First-principles data

Formula & Space group & System & Theory & Remark & Result & expt. \\
\hline
LiMgPdSb & F-43m & - & DFT (PBEsol) & - & Poisson's ratio (Voigt–Reuss–Hill average) 0.350 & - \\
W$_{2}$CSi & P-6m2 & - & DFT (r2SCAN) & - & θ$_{D}$ from the mean sound velocity 523.7 K & - \\
ordered AlAs$_{0.5}$P$_{0.5}$ & P3m1 & - & PET-OMAD-S (machine-learned potential) & without LO-TO splitting & maximum zone-center phonon frequency (no LO-TO splitting) 410 1/cm & - \\
antifluorite Be$_{2}$C & - & at a pressure of 15 GPa & GW (G₀W₀@PBE) & - & calculated lowest direct band-gap energy E$_{dir}$ 5.466 eV & - \\
MgO & Fm-3m & [001]–[110] shear strain: +3% & SevenNet-l3i5 (machine-learned potential) & - & E(ε) − E(0) 3.136 meV atom⁻¹; shear component of the stress tensor 3.492 GPa & - \\
VW3 & Fm-3m & - & DFT (r2SCAN) & - & electronic density of states near the Fermi level (within about 0.4 eV) 0.421 states/eV per atom & - \\
ordered Zr$_{0.5}$Ti$_{0.5}$C & P4/mmm & - & PET-OMAD-S (machine-learned potential) & - & polycrystalline shear modulus in the Voigt-Reuss-Hill approximation 145.1 GPa; Hill Young's modulus E$_{H}$ 358.0 GPa; highest Γ-point phonon frequency of the simulation cell 632.1 1/cm; energy of mixing ΔE$_{mix}$ (reference states: ZrC and TiC, both in space group Fm-3m) 97.15 meV atom⁻¹; Poisson's ratio (Voigt–Reuss–Hill average) 0.233; polycrystalline longitudinal sound velocity 8.385 km/s & - \\
TaW & P4/mmm & (3+3) SL & DFT (r2SCAN) & - & electronic density of states near the Fermi level (within about 0.4 eV) 0.661 states/eV per atom; direction-averaged Drude plasma frequency 6.721 eV; ω$_{p}$ (basal plane) 7.191 eV; bare c-axis plasma frequency ω$_{p}$,c 5.663 eV; orientation-averaged ρλ product 7.334 10⁻¹⁶ Ω m²; resistivity–mean free path product in the basal plane 6.331 10⁻¹⁶ Ω m² & - \\
VNbCB & P3m1 & lattice fixed to that of VNbCN & DFT (PBEsol) & - & resistivity–mean free path product in the basal plane 8.088 10⁻¹⁶ Ω m²; ρλ figure of merit for c-axis transport 10.85 10⁻¹⁶ Ω m² & - \\
Sr2ZnN2 & I4/mmm & - & DFT (PBE) & doubtful & harmonic mean of the directional hole effective masses 0.776 m0 & - \\
hcp Mg & - & - & DFT (r2SCAN) & - & bulk modulus B$_{0}$ 40 GPa & bulk modulus = 36 GPa (hcp) \\
InAl$_{2}$PAs$_{2}$ & P3m1 & - & DFT (PBEsol) & - & lowest zone-centre optic mode frequency (negative when imaginary) 47.06 1/cm; average lattice thermal conductivity at 300 K 17.35 W/(m K); lattice contribution to the thermal conductivity normal to the c axis at 300 K 20.57 W/(m K); lattice thermal conductivity in the c direction at 300 K 10.91 W/(m K); average κ$_{L}$ at 300 K (isotopically pure) 17.37 W/(m K) & - \\
InAl$_{2}$P$_{2}$As & I-4m2 & (001) in-plane biaxial strain of +3% & HSE06@PBE & - & calculated bandgap energy 2.02 eV & - \\
Ga$_{3}$NP$_{2}$ & I-4m2 & - & DFT (PBEsol) & without LO-TO splitting & maximum zone-center phonon frequency (no LO-TO splitting) 480 1/cm & - \\
GaBNP & P3m1 & +1.5% biaxial strain in the (0001) plane & DFT (PBE) & - & average electron effective mass 0.23 m0 & - \\
ordered Mg$_{0.5}$Zn$_{0.5}$Te & P-4m2 & (001) in-plane biaxial strain of -0.5% & DFT (PBEsol) & - & lowest zone-centre optic mode frequency (negative when imaginary) 51.39 1/cm; average lattice thermal conductivity at 300 K 9.927 W/(m K); lattice contribution to the thermal conductivity normal to the c axis at 300 K 10.49 W/(m K); lattice thermal conductivity in the c direction at 300 K 8.791 W/(m K); average κ$_{L}$ at 300 K (isotopically pure) 10.27 W/(m K) & - \\
LaAuGe & P6$_{3}$mc & - & PET-OMAD-S (machine-learned potential) & - & cell volume per atom 23.1 A^3/atom & volume = 23.45 Å³/atom (diffraction) \\
ScAu$_{4}$ & I4/m & - & DFT (LDA) & - & electronic density of states near the Fermi level (within about 0.2 eV) 0.270 states/eV per atom & - \\
AlBN$_{2}$ & Cm & - & HSE06@PBE & - & calculated lowest direct band-gap energy E$_{dir}$ 4.789 eV & - \\
Nb$_{2}$C & P-3m1 & - & DFT (PBEsol) & - & resistivity–mean free path product in the basal plane 19.44 10⁻¹⁶ Ω m²; ρλ figure of merit for c-axis transport 19.55 10⁻¹⁶ Ω m²; Poisson's ratio (Voigt–Reuss–Hill average) 0.387; polycrystalline longitudinal sound velocity 6.251 km/s; S-wave velocity of the polycrystalline material 2.683 km/s; θ$_{D}$ from the mean sound velocity 376.2 K & Nb2C (phase not stated): Debye temperature = 411 K \\
delafossite CuGaO2 & R-3m & - & B3LYP & - & calculated bandgap energy 2.86 eV & band gap = 2.55 eV (powder, optical absorption) \\
rock-salt BaS & - & (001) in-plane biaxial strain of +0.8% & hybrid DFT (HSE06) & - & calculated bandgap energy 3.12 eV & unstrained BaS (Fm-3m): band gap = 3.78 eV \\
2H-SnS$_{2}$ & - & ε_[1-100] = -1.5%, uniaxial & PBEsol+D3 & - & E(ε) − E(0) 1.765 meV atom⁻¹; uniaxial tensile stress (negative in compression) -1.774 GPa & - \\
HgZnTe2 & P-4m2 & - & DFT (LDA) & - & cell volume per atom 30.2 A^3/atom & - \\
AlB2-type ScB$_{2}$ & - & at a pressure of 10 GPa & DFT (PBEsol) & - & cell volume per atom 9.4 A^3/atom & ScB2 (P6/mmm) at ambient pressure: volume = 10.08 Å³/atom (diffraction) \\
CSi$_{3}$ & P3m1 & - & DFT (PBEsol) & - & lowest zone-centre optic mode frequency (negative when imaginary) 52.70 1/cm & - \\
BeZn2Cu3 & P-3m1 & - & WC & - & electronic density of states near the Fermi level (within about 0.4 eV) 0.240 states/eV per atom & - \\
GaAlN2 & P3m1 & -1% biaxial strain in the (11-20) plane & SevenNet-0 (machine-learned potential) & - & E(ε) − E(0) 2.404 meV atom⁻¹; average in-plane normal stress (+ tensile, − compressive) -3.452 GPa & - \\
iodargyrite (AgI) & - & - & PBEsol+D3 & - & cell volume per atom 32.3 A^3/atom & volume = 34.03 Å³/atom (diffraction) \\
LuNi$_{2}$ Laves phase & - & - & DFT (PBEsol) & - & bulk modulus B$_{0}$ 145 GPa & - \\
ordered Sn$_{0.5}$Si$_{0.5}$O$_{2}$ & I-4 & ε_[001] = -2.4%, uniaxial & DFT (PBEsol) & - & cell volume per atom 17.8 A^3/atom & - \\
BN & F-43m & ε_[110] = +1.5%, uniaxial & DFT (PBEsol) & - & E(ε) − E(0) 3.542 meV atom⁻¹; uniaxial tensile stress (negative in compression) 12.90 GPa & - \\